Within PBE, Mn3Sn [P63/mmc] is found to have a largest local spin magnetic moment μ_spin of 1.831 μB. When it is measured, the ordered moment is 3 μB (for Mn, by neutron diffraction).

MgCr2O4 [I41/amd] was studied in PBE+U, where its largest local spin magnetic moment μ_spin equals 2.967 μB. Experimentally, it has an ordered moment of 1.94 μB (for Cr, neutron diffraction).

ordered EuSe0.75S0.25 [Pm-3m] was studied in PW91, where its largest local spin magnetic moment μ_spin equals 6.755 μB.

Within PBEsol, Ti substituting for Sc (site 1 of 2) in Sc2PbSnO6 [R3] (1 in 6) (remark: doubtful) is found to have a largest local spin magnetic moment μ_spin of 0.331 μB.

Within PBEsol, a neutral interstitial lithium atom (Li_i) in Y2ScAlO6 [P-6m2] (30-atom cell) is found to have a largest local spin magnetic moment μ_spin of 0.179 μB.

N substituting for O (site 4 of 4) in BaSrTi2O6 [Cm] (16.7% N) was studied in PBE (remark: doubtful), where its largest local spin magnetic moment μ_spin equals 0.532 μB.

Ca2Mn3O8 [C2/m] was studied in r²SCAN (remark: not the ground state), where its largest local spin magnetic moment μ_spin equals 2.524 μB. Experiment gives it an ordered moment of 2.5 μB (for Mn, give or take 0.2, the larger of two Mn sites' moments, at 4 K, by neutron diffraction, on a powder).

CrHf2CN2 [P3m1] was studied in HSE06, where its largest local spin magnetic moment μ_spin equals 2.190 μB.

A free-standing 2D crystal of VCrCl6 [R3] (1 layer) was studied in PBE, where its largest local spin magnetic moment μ_spin equals 2.731 μB.

Within MS2, sulfur replacing phosphorus (S_P) in a sheet of BP (1 in 16) is found to have a largest local spin magnetic moment μ_spin of 0.020 μB.

Pb2FeNbO6 [Pmm2] was studied in PBEsol (remark: not the ground state; doubtful: the moment doesn't fit the electron count, so bands are partly filled on this k-mesh), where its largest local spin magnetic moment μ_spin equals 3.413 μB. Experimentally, PbFe0.5Nb0.5O3 (alloy, rhombohedral perovskite, R3) has an ordered moment of 2.55 μB (polycrystal, for Fe, 4.2 K, neutron diffraction).

Nitrogen replacing oxygen (N_O) in quartz (SiO2) [P3221] (16.7% N) was studied in PBEsol (remark: doubtful), where its largest local spin magnetic moment μ_spin equals 0.539 μB.